C5H11O6P (P-1): theory against experiment

### Volume
| source | value | notes |
|---|---|---|
| r2SCAN+rVV10 | 8.66 Å³/atom | calculated |
| lab | 9.09 Å³/atom | 100 K, diffraction |